First-principles data

With GGA-PBEsol, we obtain for Ba<sub>2</sub>LaO<sub>6</sub>Zr (space group No. 12) (pressure: 12 GPa) a DOS within ~0.2 eV of E<sub>F</sub> of 0.732 states/eV per atom.

With MGGAC, we obtain for hexagonal close-packed nickel (strained +3% in shear between [1-100] and [11-20]) a DOS within ~0.2 eV of E<sub>F</sub> of 1.022 states/eV per atom, a Fermi velocity averaged over the Fermi surface of 3.651 10⁵ m/s, a spin polarization around the Fermi energy of -73.04 % and a largest on-site spin moment of 0.715 μB. Experiment gives unstrained Ni (Fm-3m) an ordered moment of 0.62 μB (for Ni, neutron scattering).

With GGA-PBEsol, we obtain for PbSiSn<sub>8</sub> (space group No. 82) a DOS within ~0.2 eV of E<sub>F</sub> of 0.065 states/eV per atom, an arithmetic mean of the Voigt and Reuss shear moduli of 22.17 GPa, a modulus of elasticity (Hill average) of 56.75 GPa, an elastic stiffness coefficient c<sub>11</sub> of 68.11 GPa, an elastic stiffness coefficient c<sub>12</sub> of 28.27 GPa and an elastic stiffness coefficient c<sub>13</sub> of 32.52 GPa.

With SOGGA11, we obtain for tantalum hemicarbide (space group No. 162) a DOS within ~0.2 eV of E<sub>F</sub> of 0.353 states/eV per atom.